Compound & Symmetry & Method & Remark & Result & experiment \\
\hline
NaTl-type lithium aluminide & - & PBE0 & - & cell volume per atom 16 Å³ per atom & - \\
Er3Al5O12 & Ia-3d & HSE06+D3 & - & Debye temperature (ΘD) 646 K & Debye temperature 630 K \\
NbMn₂ & P6₃/mmc & r²SCAN+D3 & - & formation energy from the elements -0.1 eV atom⁻¹ & formation enthalpy -45.04 kJ/mol (C14 Laves, MgZn2-type, 298 K, drop isoperibolic calorimetry in Ni bath) \\
neodymium ferrite (NdFeO₃) & Pnma & B3LYP & 4f levels left out & computed band gap 3.5 eV & optical gap 2.06 eV (orthorhombic) \\